ZB indium phosphide by DFT (LDA) → volume 24.6 Å³ per atom [experiment: volume = 25.03 Å³/atom (diffraction)]